How well do first-principles methods describe Mn3ZnC (Pm-3m)?

Lattice constant a. Calculations give 3.783 Å with GGA-PBEsol and 3.97 Å with r²SCAN. Experiment gives 3.92 Å (perovskite), 3.93 Å (powder) and 3.924 Å (cubic, 298 K).

Net moment. Calculations give 1.897 μB/atom with MS-B86bl, 1.418 μB/atom with BLYP, 1.424 μB/atom with WC, 1.833 μB/atom with LAK, 1.11 μB/atom with GGA-PBEsol, 2.258 μB/atom with HISS, 0.814 μB/atom with LDA, 1.436 μB/atom with vdW-DF-C09, 2.202 μB/atom with HSE, 1.413 μB/atom with LDA (VWN), 1.134 μB/atom with PW91, 2.011 μB/atom with mBEEF, 1.959 μB/atom with r²SCAN and 1.962 μB/atom with r²SCAN+SOC. Measurements give 0.948 μB (saturation moment per atom, perovskite, ferromagnetic, per Mn atom).